* nickel phosphorus trisulfide [C2/m, monoclinic], +3% isotropic strain within the (001) plane: PET-OMat-S+D3(BJ) (machine-learned potential) E(ε) − E(0) 15.73 meV atom⁻¹, direction-averaged in-plane stress σ_ip (positive for tension) 4.607 GPa
* rutile germanium dioxide, under an applied pressure of 8 GPa: PBEsol+D3(BJ) m_h* (harmonic average over directions) 1.247 m₀
* TiSn3S7Se [P3m1, trigonal]: rev-vdW-DF2 volume 22.6 A^3/atom
* Ge3Si2C [Imm2, orthorhombic]: GFN1-xTB (tight binding) volume 19.0 A^3/atom
* lanthanum lutetium oxide [P3m1, trigonal]: r²SCAN calculated electronic band gap 4.54 eV; vs observed: LaLuO3 (Pnma): optical gap 5.6 eV (at an unstated temperature, on a single crystal)
* wüstite (iron(II) oxide): MS2 total magnetic moment per atom 2.00 μB/atom
* TiMo2NbO8 [C2/m, monoclinic]: r²SCAN (remark: not the ground state) total magnetic moment per atom 0.36 μB/atom
* GaBP2 [P-4m2]: PBE volume 15.9 A^3/atom
* B2NP [R3m, rhombohedral]: HSE06@PBE calculated electronic band gap 1.17 eV
* Sb4Ga3P5As2 [R3m, rhombohedral]: PET-OMAD-S (machine-learned potential) (remark: without LO-TO splitting) highest-frequency Γ mode without LO–TO splitting 349 cm^-1
* InGa3O6 [Cm, monoclinic]: MACE-MPA-0 (machine-learned potential) volume 12.2 A^3/atom
* Pt4SiGe3 [Pm, monoclinic], (100) plane strained biaxially by +3%, remaining dimensions unchanged: PBEsol DOS near E_F (about ±0.2 eV) 0.301 states/eV per atom, E(ε) − E(0) 29.39 meV atom⁻¹, direction-averaged in-plane stress σ_ip (positive for tension) 9.187 GPa